{"compound": "Sc6Ru4FeCo", "space_group": "P4/mmm, no. 123", "system": "periodic 1/1 multilayer", "method": "PBEsol+SOC", "largest spin moment on one atom [μB]": 1.695, "largest orbital moment on one atom, in size [μB]": 0.078}
{"compound": "NbRuO4", "space_group": "Cmmm, no. 65", "system": "periodic 1/1 multilayer", "method": "SCAN", "density of states within about 0.4 eV of the Fermi level [states/eV per atom]": 0.626}
{"compound": "LuScCu2Si2", "space_group": "P-6m2, no. 187", "system": "periodic 2/2 multilayer", "method": "rMS-RPBEl", "remark": "doubtful: it includes the strain energy of another functional's geometry", "energy of formation [eV per atom]": -0.60}
{"compound": "NbMo4", "space_group": "I4/m, no. 87", "method": "SG4", "volume [Å³ per atom]": 15.7}
{"compound": "NbS2", "space_group": "R3m, no. 160", "method": "HISS", "density of states within about 0.4 eV of the Fermi level [states/eV per atom]": 0.486}
{"compound": "Sc2Se3", "system": "2D sheet, two monolayers in the same orientation, selenium above scandium", "method": "N12-SX", "electron affinity [eV]": 4.58}
{"compound": "HfGa2", "space_group": "P6/mmm, no. 191", "method": "PBEsol", "volume [Å³ per atom]": 16.9, "experiment": "HfGa2 (I41/amd): volume 17.36 Å³/atom (diffraction)"}
{"compound": "SrAuBi", "space_group": "P63mc", "method": "HSE06", "remark": "doubtful: it includes the strain energy of another functional's geometry", "energy of formation [eV per atom]": -0.82}
{"compound": "CuPdAu2Ni2Sn4", "space_group": "P3m1, no. 156", "system": "periodic 1/1 multilayer", "method": "PBEsol", "energy of formation [eV per atom]": -0.21}
{"compound": "Co2PtPdSi2", "space_group": "P-4m2, no. 115", "method": "PBEsol", "volume [Å³ per atom]": 13.5}
{"compound": "Ag2AlGaO4", "space_group": "R-3m, no. 166", "system": "periodic 2/2 multilayer", "method": "LDA", "remark": "doubtful: it includes the strain energy of another functional's geometry", "energy of formation [eV per atom]": -1.98}
{"compound": "LuScSe2", "space_group": "P-6m2, no. 187", "system": "periodic 2/2 multilayer", "method": "r2SCAN", "density [g/cm³]": 7.332, "mean distance to the nearest neighbour [Å]": 2.740, "lattice constant a [Å]": 3.863, "lattice constant c [Å]": 13.24, "mean distance from Sc to its 6 nearest neighbours [Å]": 2.745, "mean distance from Lu to its 6 nearest neighbours [Å]": 2.813}
{"compound": "Ti3V3MoFe", "space_group": "R-3, no. 148", "system": "periodic 2/2 multilayer", "method": "HSE06", "density of states within about 0.4 eV of the Fermi level [states/eV per atom]": 0.712}
{"compound": "Pb2Bi2S5", "system": "sheet, two layers, turned 180°, S over a deeper S", "method": "sX-LDA", "computed smallest direct gap [eV]": 0.976}
{"compound": "LaNb2Si2C", "space_group": "P4/mmm, no. 123", "method": "OFR2", "remark": "doubtful: it includes the strain energy of another functional's geometry", "energy of formation [eV per atom]": -0.68}
{"compound": "MgHfNbC", "space_group": "P2/c, no. 13", "system": "periodic 2/2 multilayer", "method": "r²SCAN+SOC", "computed band gap [eV]": 0.00}
{"compound": "BaSrCoGe", "space_group": "Pm, no. 6", "system": "periodic 1/1 multilayer", "method": "PET-OMat-S (machine-learned potential)", "energy of formation [eV per atom]": -0.22}
{"compound": "MgZrNi4", "space_group": "F-43m", "method": "PET-OMat-S (machine-learned potential)", "shear modulus (Hill average) [GPa]": 76.13, "Young's modulus (Hill average) [GPa]": 195.4, "elastic constant C11 [GPa]": 228.2, "elastic constant C12 [GPa]": 111.6, "elastic constant C44 [GPa]": 91.00, "highest zone-centre vibration of the computed cell [cm⁻¹]": 351.4}
{"compound": "WPd4", "space_group": "I4/m, no. 87", "method": "PBEsol", "volume [Å³ per atom]": 14.5}
{"compound": "Hf4Fe3Ir", "space_group": "P4/mmm", "method": "LDA", "energy of formation [eV per atom]": -0.52}
{"compound": "Cu3Sn", "space_group": "P63/mmc", "method": "r2SCAN", "density of states within about 0.4 eV of the Fermi level [states/eV per atom]": 0.271}
{"compound": "Ca2Al2Ga2SnGe", "space_group": "Cmm2, no. 35", "system": "periodic 2/2 multilayer", "method": "PBEsol", "volume [Å³ per atom]": 20.5}
{"compound": "CoF2", "space_group": "P4_2/mnm, no. 136", "method": "r2SCAN", "net moment [μB per atom]": 1.00}
{"compound": "BaHOCl", "space_group": "P6_3mc, no. 186", "method": "r2SCAN", "energy of formation [eV per atom]": -2.34, "experiment": "BaCl2Ba(OH)2 (phase not stated): formation enthalpy -1824.4 kJ/mol (298 K)"}